Calculated properties

In the lab, SiO2 (amorphous) shows an electron affinity of 0.9 eV (298 K). With PBEsol, we obtain for a (0001)-oriented surface of low quartz (SiO2) (9.1 Å thick layer) an electron affinity of 4.66 eV.
Calculations on monoclinic ordered Ge1.5Sn0.5SiN4 [Pm] with r²SCAN (remark: doubtful) yield a hole mass (harmonic mean over directions) of 1.819 m_e.
With HSE06, we obtain for the (110) surface of BiNbTe4 [Imma] (5.7 Å film) an electron affinity of 4.46 eV.
With PBE, we obtain for a film with its surfaces parallel to the (110) planes of Ta (slab thickness of about 9 Å) a work function of 4.80 eV.
Calculations on Y2Sc3In3N8 [Cmm2] with optB88-vdW (remark: doubtful: it includes the strain energy of another functional's geometry) yield a formation energy of -1.22 eV per atom.
Calculations on the monoclinic FeTi2S4 (0 0 1) surface [C2/m] (5.1 Å thick layer) with PBE (remark: doubtful: it includes the strain energy of another functional's geometry) yield a surface energy of 1.44 J/m².
Calculations on the tetragonal RuAl2 (1 0 0) surface [I4/mmm] (6.2 Å thick layer) with RPBE (remark: doubtful: it includes the strain energy of another functional's geometry) yield a surface energy of 2.43 J/m².
As measured, GaAl2N3 (alloy, P63mc) has a band gap of 4.87 eV (film, optical transmittance and reflectance). With PBE0, we obtain for trigonal GaAl2N3 [P3m1] a theoretical widest gap near the Fermi level of 5.024 eV and a theoretical gap between filled and empty levels of 5.024 eV.
Calculations on the (11-20) surface of LaAgO2 [R-3m] (3.8 Å film) with HSE06@PBE yield a theoretical smallest direct gap of 4.181 eV.
With rev-vdW-DF2, we obtain for a neutral sulfur-on-molybdenum antisite (SMo) in hexagonal ZrMoS4 [P-6m2] (periodic cell with 24 atoms) (remark: doubtful: the average over energy may be far from the value at the Fermi level itself, and can even change the other way) a density of states within about 0.4 eV of the Fermi level of 0.362 states/eV per atom.
With LDA, we obtain for the orthorhombic MnCoB4 (1 1 0) surface [Pmm2] (9.4 Å thick layer) (remark: doubtful: it includes the strain energy of another functional's geometry) a surface energy of 2.99 J/m².
With PBE, we obtain for a free-standing 2D crystal of Ta3Te4S2 (remark: doubtful: it includes the strain energy of another functional's geometry) an energy of mixing from TaS2 and TaTe2 as such sheets of 11.08 meV/atom.